Calculated properties

We ran r²SCAN+rVV10 on KTaO3 [Pm-3m] and found that its volume per atom is 12.6 A^3/atom. As measured, KTaO3 (Pm-3m) has a volume of 12.69 Å³/atom (298 K, diffraction).